compound	space group	system	theory	remark	result	measured
KCoNiIn9	P-6m2	-1.2% biaxial strain in the (10-10) plane	DFT-PBEsol	-	c lattice constant 4.216 angstrom; ρ 7.250 g/cm^3; average nearest-neighbor distance 2.758 angstrom; smallest first-neighbour distance of indium 2.489 angstrom; maximum distance from In to its first-shell neighbors 3.290 angstrom; relative change in the (10-10) interplanar spacing 0.961 %	-
AlBN2	P-6m2	-	PBE+D3(BJ)	doubtful	c lattice constant 6.846 angstrom	-
ordered Ga0.75Al0.25N	P3m1	(10-10) plane strained biaxially by +2.4%	DFT-PBEsol	-	c lattice constant 10.53 angstrom; ρ 5.268 g/cm^3; average nearest-neighbor distance 1.938 angstrom; smallest first-neighbour distance of nitrogen 1.921 angstrom; maximum distance from N to its first-shell neighbors 1.993 angstrom; relative change in the (10-10) interplanar spacing -1.441 %	-
alane	R-3c	(0001) plane strained biaxially by -1.6%	DFT-PBE	-	c lattice constant 11.90 angstrom; ρ 1.485 g/cm^3; average nearest-neighbor distance 1.723 angstrom; smallest first-neighbour distance of aluminum 1.723 angstrom; maximum distance from Al to its first-shell neighbors 1.723 angstrom; relative change in the (0001) interplanar spacing 0.434 %	unstrained AlH3 (R-3c): density 1.42 g/cm³; unstrained AlH3 (hexagonal, R-3c): c = 11.81 Å
AlB3N4	C2/m	(001) plane strained biaxially by -1%	rVV10	doubtful: the cell may not be fully relaxed	c lattice constant 6.689 angstrom; ρ 2.622 g/cm^3; relative change in the (001) interplanar spacing 0.076 %	-
InAuO2	P63/mmc	uniaxial [11-20] strain of +2.4%	DFT-PBEsol	-	c lattice constant 12.27 angstrom; ρ 9.627 g/cm^3; average nearest-neighbor distance 2.068 angstrom; smallest first-neighbour distance of oxygen 2.033 angstrom; maximum distance from O to its first-shell neighbors 2.198 angstrom; average transverse strain -0.642 %	-
RuHfPb2O6	I4/m	(110) plane strained biaxially by -2.4%	DFT-PBEsol	-	c lattice constant 7.878 angstrom; ρ 10.54 g/cm^3; average nearest-neighbor distance 2.083 angstrom; smallest first-neighbour distance of hafnium 2.008 angstrom; maximum distance from Hf to its first-shell neighbors 2.093 angstrom; relative change in the (110) interplanar spacing 1.625 %	-
Ru2Ir2Cu3Al7	P4mm	-2.4% biaxial strain in the (100) plane	DFT-PBE	-	c lattice constant 20.25 angstrom; ρ 8.687 g/cm^3; average nearest-neighbor distance 2.554 angstrom; smallest first-neighbour distance of iridium 2.548 angstrom; maximum distance from Ir to its first-shell neighbors 3.094 angstrom; relative change in the (100) interplanar spacing 2.483 %	-
Cd4PbS4Se	I-4m2	(100) plane strained biaxially by +1.5%	DFT (LDA)	-	c lattice constant 30.69 angstrom; ρ 5.355 g/cm^3; average nearest-neighbor distance 2.557 angstrom; smallest first-neighbour distance of sulfur 2.516 angstrom; maximum distance from S to its first-shell neighbors 2.805 angstrom; relative change in the (100) interplanar spacing -1.662 %	-
V4TaHf	R-3m	(11-20) plane strained biaxially by -1.5%	DFT-PBE	-	c lattice constant 25.04 angstrom; ρ 9.919 g/cm^3; average nearest-neighbor distance 2.641 angstrom; smallest first-neighbour distance of vanadium 2.484 angstrom; maximum distance from V to its first-shell neighbors 3.123 angstrom; relative change in the (11-20) interplanar spacing 2.446 %	-
ordered In0.2Ga0.8	P4/nbm	-	DFT-PBEsol	-	c lattice constant 6.324 angstrom; ρ 6.505 g/cm^3; average nearest-neighbor distance 2.692 angstrom	-
FeMnLi2O4	P2	(001) plane strained biaxially by -0.5%	DFT-PBE	doubtful	c lattice constant 4.318 angstrom; maximum distance from O to its first-shell neighbors 2.249 angstrom	-
Cu2SrO3	Cmmm	-	DFT-PBE	doubtful	c lattice constant 3.553 angstrom	c = 3.493 Å (290 K, powder X-ray diffraction, on the paper's own axes)
GaSe	P-6m2	-1.2% uniaxial strain along [11-20]	PBE+D3(BJ)	-	c lattice constant 15.89 angstrom; ρ 5.090 g/cm^3; average nearest-neighbor distance 2.456 angstrom; smallest first-neighbour distance of selenium 2.469 angstrom; maximum distance from Se to its first-shell neighbors 2.477 angstrom; average transverse strain 0.272 %	unstrained GaSe (phase not stated): density 5.03 g/cm³ (298 K); unstrained GaSe (ε (2H), P-6m2): a = 3.755, c = 15.946 Å
AlInGa2S6	R3	+3% uniaxial strain along [11-20]	DFT (LDA)	-	c lattice constant 16.54 angstrom; ρ 4.246 g/cm^3; average nearest-neighbor distance 2.389 angstrom; smallest first-neighbour distance of indium 2.499 angstrom; maximum distance from In to its first-shell neighbors 2.726 angstrom; average transverse strain -0.944 %	-
Ga2CuAgSe4	I-4	uniaxial [110] strain of -0.75%	DFT-PBEsol	-	c lattice constant 11.22 angstrom; ρ 5.698 g/cm^3; average nearest-neighbor distance 2.428 angstrom; smallest first-neighbour distance of gallium 2.425 angstrom; maximum distance from Ga to its first-shell neighbors 2.441 angstrom; average transverse strain 0.242 %	-